With GFN1-xTB (tight binding), we obtain for NbTi4N5 [R-3m] an average volume per atom of 8.6 Å3/atom. Measurements on unstrained PdSn (Pnma) find a volume of 18.74 Å³/atom (diffraction). With DFT (PBEsol), we obtain for PdSn [Pnma] (+0.5% biaxial strain in the (010) plane) an average volume per atom of 19.0 Å3/atom.